We ran MACE-MPA-0 (machine-learned potential) on K3Cd2Cl7 (space group I4/mmm) (-2.25% biaxial strain in the (100) plane) and found that its atomic volume is 30 Å³/atom. We ran LDA on rhombohedral HgPbI<sub>4</sub> (space group R-3m, No. 166) and found that its atomic volume is 37 Å³/atom. We ran CHGNet 0.3.0+D3(BJ) (machine-learned potential) on orthorhombic Ta<sub>2</sub>O<sub>5</sub> (space group Pmmn, No. 59) (under biaxial strain of -1% in the (100) plane) (remark: doubtful: the cell's symmetry or starting geometry may have kept it from a lower structure) and found that its atomic volume is 14 Å³/atom. Measurements on unstrained Ta2O5 (Pmmm) find a volume of 12.73 Å³/atom (diffraction). When orthorhombic Ni<sub>5</sub>Co<sub>4</sub>Fe<sub>2</sub>Mn (space group Pmmm, No. 47) is calculated with MACE-MPA-0 (machine-learned potential), the atomic volume is 11 Å³/atom.